{"formula": "Al2Mn2Si", "sg": "P-3m1", "xc": "PBEsol", "minimum optical phonon frequency ω_min at the Γ point (imaginary modes negative) [cm⁻¹]": -62.56}
{"formula": "N", "sg": "Immm", "case": "under 3 GPa pressure", "xc": "r2SCANh", "calculated band gap Eg [eV]": 8.2, "observed": "N2 (Pa-3): optical gap 8.5 eV (film, 6 K, VUV absorption)"}
{"formula": "GeRh2SiSr2", "sg": "P4mm", "xc": "LDA", "remark": "doubtful: it relaxed to a cell whose proportions differ from the given one's by over 8%", "V/N [Å3/atom]": 22}
{"formula": "In2ScAlO6", "sg": "C2/m", "xc": "vdW-DF2", "formation energy from the elements [eV atom⁻¹]": -2.6}
{"formula": "Co4Ir2NiRh", "sg": "P4/mmm", "xc": "LDA (VWN)", "total magnetic moment per atom [μB/atom]": 0.4}
{"formula": "Ge3SeTe2", "sg": "P3m1", "xc": "r2SCAN+rVV10", "single-crystal elastic constant C13 [GPa]": 22.33, "single-crystal elastic constant C33 [GPa]": 38.25, "single-crystal elastic constant C44 [GPa]": 33.16, "isotropic Poisson ratio (VRH)": 0.213, "longitudinal acoustic velocity (polycrystalline average) [km s⁻¹]": 3.526, "aggregate shear-wave velocity VS [km s⁻¹]": 2.130}
{"formula": "Ni3P2", "sg": "P-4m2", "xc": "PBEsol", "D(E) averaged from about 0.2 eV below to about 0.2 eV above EF [states/eV per atom]": 0.716}
{"formula": "Al3Cr4", "sg": "I4/mmm", "case": "+1.6% equibiaxial strain in (001)", "xc": "r²SCAN", "remark": "doubtful", "D(E) averaged from about 0.2 eV below to about 0.2 eV above EF [states/eV per atom]": 0.271, "spin polarization ratio near the Fermi energy [%]": 75.95, "highest spin magnetic moment among all atomic sites [μ_B]": 2.630, "strain-induced change in total energy [meV/atom]": 5.610, "average in-plane normal stress (+ tensile, − compressive) [GPa]": 4.000}
{"formula": "CdPb3SeTe3", "sg": "Cm", "case": "(001) plane strained biaxially by +3%, remaining dimensions unchanged", "xc": "PBEsol", "calculated minimum direct energy gap [eV]": 0.828}
{"formula": "Ge2C3", "sg": "Imma", "xc": "rVV10", "D(E) averaged from about 0.2 eV below to about 0.2 eV above EF [states/eV per atom]": 0.266}
{"formula": "N3WY", "sg": "C2/m", "xc": "r²SCAN", "remark": "doubtful", "orientationally averaged effective hole mass (harmonic average) [m_e]": 1.331}
{"formula": "Co8Nb", "sg": "I4/mmm", "case": "lattice parameters set to NbRu8 values", "xc": "PBEsol", "mean distance to the closest neighbouring atom [angstrom]": 2.563, "average distance from the Co site to its 12 nearest neighbors [angstrom]": 2.685}
{"formula": "CO2", "sg": "Pnma", "case": "under 1 GPa pressure", "xc": "HSE06+D3", "calculated minimum direct energy gap [eV]": 8.549, "orientationally averaged effective hole mass (harmonic average) [m_e]": 3.552}
{"formula": "LaLi6Sc", "sg": "P4/mmm", "xc": "PBEsol", "V/N [Å3/atom]": 22}
{"formula": "InYAl", "sg": "P-62m", "xc": "PET-MAD-S 1.6 (machine-learned potential)", "compression modulus [GPa]": 57}
{"formula": "Ce2O3", "sg": "P-3m1", "case": "-1.5% equibiaxial strain in (11-20)", "xc": "PBEsol", "remark": "doubtful", "D(E) averaged from about 0.2 eV below to about 0.2 eV above EF [states/eV per atom]": 1.653}